Crystal  Space group  System  Theory  Remark  Result  expt.
La2Fe2Al2C  C2/m  -  HSE12s  -  elastic Debye temperature 353.6 K  -
InS (indium monosulfide)  R-3m, no. 166  -  HSE06+D3(BJ)  -  calculated band gap 1.65 eV  InS (orthorhombic, Pnnm): band gap 1.9 eV
Ba$_{2}$ZnAs$_{2}$  Ibam, no. 72  -  GGA-PBEsol  -  volume 29.6 Å³ per atom  volume 30.14 Å³/atom (200 K, diffraction)
CuPt-ordered Ga$_{0.5}$Al$_{0.5}$As  R3m, no. 160  -  r²SCAN  -  volume 22.8 Å³ per atom  -
Y$_{2}$CoPtB  P4/mmm, no. 123  -  BLYP  -  volume 19.4 Å³ per atom  -
Sr2SeTe  R-3m  -  HSE  -  calculated band gap 2.44 eV  -
TaAu  P4/nmm  -2.4% uniaxial strain along [100]  HSE  -  volume 17.5 Å³ per atom  -
La4SeO  Cm  -  DFT-LDA  doubtful: it includes the strain energy of another functional's geometry  formation energy -1.43 eV per atom  -
γ-TaNO  -  -2.4% biaxial strain in the (001) plane, other dimensions held  HSE  -  calculated band gap 3.45 eV  unstrained TaNO (C2/m): band gap 2.03 eV (powder, optical)
ordered KCaI$_{0.5}$Br$_{2.5}$  Amm2, no. 38  -  PET-OMat-S+D3(BJ) (machine-learned potential)  -  volume 32.9 Å³ per atom  -
In5As4Sb  R3m  -  HSE  -  volume 29.8 Å³ per atom  -
PbGe$_{7}$  I-42m, no. 121  -  r²SCAN  -  volume 24.8 Å³ per atom  -
L12 ScIr$_{3}$  Pm-3m, no. 221  -  PET-MAD-S 1.6 (machine-learned potential)  -  volume 15.1 Å³ per atom  -
Cu$_{2}$CrScO$_{4}$  C2/m, no. 12  -  AM05  -  largest spin moment on one atom 2.745 μB  -
trigonal silver fulminate (AgNCO)  -  at 12 GPa  r²SCAN  -  volume 12.5 Å³ per atom  AgNCO (R-3) at ambient pressure: volume 16.27 Å³/atom (diffraction)
BaCdPt2O6  Amm2  -  MACE-MPA-0 (machine-learned potential)  -  lowest optical phonon at the zone centre (negative if imaginary) 59.98 cm⁻¹  -